Formula; Space group; Case; experimental value; Method; V/N [Å³ per atom]
Sn4CrTi2; #2; spin polarisation off; -; r2SCAN meta-GGA; 20.5
RuAu2O5; #11; -; -; r2SCAN meta-GGA; 14.9
RuAgS3; #167; -; -; r2SCAN+rVV10; 17.3
Ba2O3; #129; -; -; r2SCAN meta-GGA; 18.7
Bi4SnCa4; #227; -; -; r2SCAN meta-GGA; 35.2
V2Au3P3; P-6m2; -; -; r2SCAN+rVV10; 15.5
CoNi2Zn2P2S2; Amm2; -; -; r2SCAN+rVV10; 15.4
PaTh3La3O13; #146; -; -; r2SCAN meta-GGA; 15.6
ZrPdF8; #123; -; -; r2SCAN+rVV10; 12.7
Ti12Cs23O35; #1; -; -; r2SCAN+U; 23.6
Sn2NbLa; #63; -; -; r2SCAN meta-GGA; 26.0
sulvanite-type NbCu3Te4; -; -; -; r2SCAN+rVV10; 25.7
Fe3MnV4; #123; -; -; r2SCAN meta-GGA; 12.4
Bi4Sn3Ba3; #65; -; -; r2SCAN meta-GGA; 35.9
NiW; #123; -; -; r2SCAN meta-GGA; 13.1
GaV; #123; -; -; r2SCAN meta-GGA; 14.4
LaCoO3; C2/c; -; volume = 11.11 Å³/atom (diffraction); r2SCAN+U; 11.9
SrAu5Al2As; P21/m; -; -; r2SCAN meta-GGA; 20.0
SnLu2O4; #19; -; -; r2SCAN+rVV10; 14.3
InNbO3; Cc; -; -; r2SCAN meta-GGA; 15.1
SiSe; #166; -; -; r2SCAN+rVV10; 21.0
Al3LuO6; #176; -; -; r2SCAN meta-GGA; 9.6
Zr2Mn2Rh6Ga3Sn; R3m; -; -; r2SCAN meta-GGA; 15.4
RuCr2S5; #2; -; -; r2SCAN+rVV10; 16.4